Computed values

Task: estimate the GGA-PBEsol result for tetragonal PbSnHf₂O₆ (No. 123) (pressurized to 3 GPa).
Answer: volume 13.6 Å³/atom

Task: estimate the SevenNet-0 (machine-learned potential) result for tetragonal Sr₂RuNbO₆ (No. 123) ((110)-plane biaxial strain: -0.8%).
Answer: volume 13.1 Å³/atom

Task: estimate the PET-OMat-S (machine-learned potential) result for rhombohedral Li₂Sr₆SbAsO₁₂ (No. 148) ((112̄0)-plane biaxial strain: -1.6%).
Answer: volume 13.7 Å³/atom

Q: What does optB88-vdW give for GeBi2Sb2Te7 (P3m1) (-2.4% biaxial strain in the (0001) plane)?
A: The volume is 33.8 Å³/atom.

Task: estimate the GGA-PBE result for cubic Ag₆AsPO₈ (No. 195) (pressurized to 8 GPa).
Answer: volume 13.6 Å³/atom

Task: estimate the PBE+D3(BJ) result for trigonal HfTiSn₃S₅Se₅ (No. 156).
Answer: volume 23.0 Å³/atom

Q: What does GGA-PBEsol give for rhombohedral WNiSi₄ (No. 166) (pressurized to 2.5 GPa)?
A: The volume is 14.2 Å³/atom.

Task: estimate the SevenNet-0 (machine-learned potential) result for orthorhombic YSc₂InN₄ (No. 25) ((001)-plane biaxial strain: +0.8%).
Answer: volume 12.9 Å³/atom

Q: What does LDA give for tetragonal CsCu₄Se₃ (No. 123)?
A: The volume is 19.5 Å³/atom.

Q: What does Stillinger-Weber (force field) give for hexagonal zinc(II) sulfide (ZnS) (No. 186) (starting from P63mc structure 1)?
A: The volume is 19.8 Å³/atom.
In experiments on ZnS (10-layer polytype, P63mc), the volume is 19.76 Å³/atom (diffraction).

Task: estimate the PET-MAD-S 1.6 (machine-learned potential) result for hexagonal GaHfN₂F (No. 187).
Answer: volume 12.0 Å³/atom

Q: What does GGA-PBEsol give for CuAu-ordered In₀.₅Ga₀.₅P?
A: The volume is 22.6 Å³/atom.

Task: estimate the rev-vdW-DF2 result for hexagonal W₂MoReS₈ (No. 187).
Answer: volume 17.9 Å³/atom

Q: What does LDA give for D022 VNi₃ (No. 139) (pressurized to 6 GPa)?
A: The volume is 10.2 Å³/atom.
When VNi3 (I4/mmm) at ambient pressure is measured, the volume is 11.14 Å³/atom (diffraction).

Task: estimate the PET-OMAD-S (machine-learned potential) result for bcc titanium (pressurized to 3 GPa).
Answer: volume 16.0 Å³/atom
Experimentally, Ti (Im-3m) at ambient pressure has a volume of 17.68 Å³/atom (298 K, diffraction).

Q: What does LDA give for tetragonal tantalum digermanide (TaGe₂) (No. 139) (+3% strain applied along the [100] axis)?
A: The volume is 15.7 Å³/atom.
In experiments on unstrained TaGe2 (P6222), the volume is 15.79 Å³/atom (diffraction).